PBEsol run on tetragonal SrCa2LiN (P4/mmm) (remark: without LO-TO splitting) finished: highest zone-center phonon frequency = 277 cm⁻¹
PBEsol run on rhombohedral SnGeSTe (R3m) (remark: without LO-TO splitting) finished: highest zone-center phonon frequency = 194 cm⁻¹
PET-MAD-S 1.6+D3(BJ) (machine-learned potential) run on VRhSn (F-43m), on the lattice of TaRhSn (remark: without LO-TO splitting) finished: highest zone-center phonon frequency = 201 cm⁻¹
HSE06 run on rhombohedral Hf2V3Co (R-3m) (remark: without LO-TO splitting) finished: highest zone-center phonon frequency = 333 cm⁻¹
PBEsol run on monoclinic Ge6S2SeTe3 (C2/m) (remark: without LO-TO splitting) finished: highest zone-center phonon frequency = 174 cm⁻¹
PBEsol run on tetragonal BaCaIn2Al2Te8 (P422), -3% (001) biaxial strain, out-of-plane dimension fixed (remark: without LO-TO splitting) finished: highest zone-center phonon frequency = 317 cm⁻¹
MACE-MPA-0 (machine-learned potential) run on tetragonal AlScCu2O2Te2 (P4mm) (remark: without LO-TO splitting) finished: highest zone-center phonon frequency = 640 cm⁻¹
r2SCAN run on tetragonal BaMg4Ga2Si (P4/mmm) (remark: without LO-TO splitting) finished: highest zone-center phonon frequency = 281 cm⁻¹
PBEsol run on tetragonal Ca4BiTe2Br (I4/mmm), at p = 1 GPa (remark: without LO-TO splitting) finished: highest zone-center phonon frequency = 191 cm⁻¹
EAM (force field) run on tetragonal PtAu4 (I4/m), +1.5% (100) biaxial strain, out-of-plane dimension fixed (remark: without LO-TO splitting) finished: highest zone-center phonon frequency = 119 cm⁻¹
HSE06 run on monoclinic Ni2NbPO7 (Cm) (remark: not the ground state; without LO-TO splitting) finished: highest zone-center phonon frequency = 1102 cm⁻¹
PET-OMat-S (machine-learned potential) run on L10 VIr (remark: without LO-TO splitting) finished: highest zone-center phonon frequency = 227 cm⁻¹
HSE03 run on orthorhombic PdNiAuIn (Pmmm), (001) biaxial strain, ε = -2% (remark: without LO-TO splitting) finished: highest zone-center phonon frequency = 206 cm⁻¹
r2SCAN run on NaMgBO3 (P-1) (remark: without LO-TO splitting) finished: highest zone-center phonon frequency = 1299 cm⁻¹
SevenNet-0 (machine-learned potential) run on monoclinic La2CrMoO8 (C2) (remark: without LO-TO splitting) finished: highest zone-center phonon frequency = 790 cm⁻¹
GFN1-xTB (tight binding) run on SnSi5C6 (P3m1) (remark: without LO-TO splitting) finished: highest zone-center phonon frequency = 866 cm⁻¹
PBEsol run on vacancy-ordered double perovskite Cs2SnCl6 (Fm-3m) (remark: without LO-TO splitting) finished: highest zone-center phonon frequency = 292 cm⁻¹ [experimental value: highest zone-centre phonon = 308 cm⁻¹ (vacancy-ordered double perovskite, powder, Raman spectroscopy)]
r2SCAN run on Sc3InO6 (R-3) (remark: without LO-TO splitting) finished: highest zone-center phonon frequency = 674 cm⁻¹
PBEsol run on orthorhombic ordered HgSe0.75S0.25 (Amm2) (remark: without LO-TO splitting) finished: highest zone-center phonon frequency = 239 cm⁻¹
PBEsol run on monoclinic Ba2LaBiO6 (C2/m) (remark: without LO-TO splitting) finished: highest zone-center phonon frequency = 630 cm⁻¹
r2SCAN run on tetragonal Be4CdTe5 (I-4m2), +0.8% [001] uniaxial strain (remark: without LO-TO splitting) finished: highest zone-center phonon frequency = 511 cm⁻¹
r2SCAN run on Li2MgBr4 (Cmmm), +2.25% shear strain between [100] and [001] (remark: without LO-TO splitting) finished: highest zone-center phonon frequency = 341 cm⁻¹
r²SCAN+D3(BJ) run on monoclinic Ga2BiSbSe4Te2 (Cm) (remark: without LO-TO splitting) finished: highest zone-center phonon frequency = 216 cm⁻¹
r2SCAN run on monoclinic KLiSnS2 (C2/m), at p = 1 GPa (remark: without LO-TO splitting) finished: highest zone-center phonon frequency = 471 cm⁻¹
AM05 run on cubic BAs, at p = 12 GPa (remark: without LO-TO splitting) finished: highest zone-center phonon frequency = 747 cm⁻¹ [experimental value: BAs (zinc blende, F-43m) at ambient pressure: highest zone-centre phonon = 698 cm⁻¹ (single crystal, 294 K, Raman spectroscopy)]
PBEsol run on SnPb3STeSe2 (Pmm2), -1% uniaxial strain along [100] (remark: without LO-TO splitting) finished: highest zone-center phonon frequency = 181 cm⁻¹
r2SCAN run on Ba2BiSbO6 (R-3), +2% biaxial strain in the (0001) plane (remark: without LO-TO splitting) finished: highest zone-center phonon frequency = 657 cm⁻¹
r²SCAN+D3(BJ) run on TaPt2S3Se3 (P3m1), -2.4% uniaxial strain along [1-100], other dimensions held (remark: without LO-TO splitting) finished: highest zone-center phonon frequency = 347 cm⁻¹
HISS run on tetragonal Pt2Si (I4/mmm), sheared by +3.6% between the [110] and [001] axes (remark: without LO-TO splitting) finished: highest zone-center phonon frequency = 356 cm⁻¹
rVV10 run on Mo3SSe4Te (Cm), -2.4% biaxial strain in the (100) plane (remark: without LO-TO splitting) finished: highest zone-center phonon frequency = 378 cm⁻¹
PET-OMAD-S (machine-learned potential) run on Cs2Cd2SSe2 (C2/m) (remark: without LO-TO splitting) finished: highest zone-center phonon frequency = 335 cm⁻¹
r2SCAN run on orthorhombic TaNi2 (Immm) (remark: without LO-TO splitting) finished: highest zone-center phonon frequency = 257 cm⁻¹